Within DFT (r2SCAN), Nb14RhSn [Cmmm, No. 65] is found to have a volume of 18 Å³/atom.

Within DFT (r2SCAN), CsNdP4O12 [P2_1, No. 4] is found to have a volume of 16 Å³/atom. Experimentally, CsNdP4O12 (P21/c) has a volume of 14.13 Å³/atom (diffraction).

Within DFT (r2SCAN), Sc2Ag3Zn4 [P-3m1, No. 164] is found to have a volume of 17 Å³/atom.

CsScSe2 [R-3m, No. 166] was studied in r2SCAN+rVV10, where its volume equals 29 Å³/atom.

Within DFT (r2SCAN), Sc2CuZn2 [C2/m, No. 12] is found to have a volume of 18 Å³/atom.

Within r2SCAN+U+rVV10, Cu2NpI6 [C2/m] is found to have a volume of 37 Å³/atom.

Within DFT (r2SCAN), Mo15Se19 [R-3c, No. 167] is found to have a volume of 23 Å³/atom. Experimentally, it has a volume of 22.53 Å³/atom (diffraction).

YCoC2 [Cmcm] was studied in DFT (r2SCAN), where its volume equals 11 Å³/atom.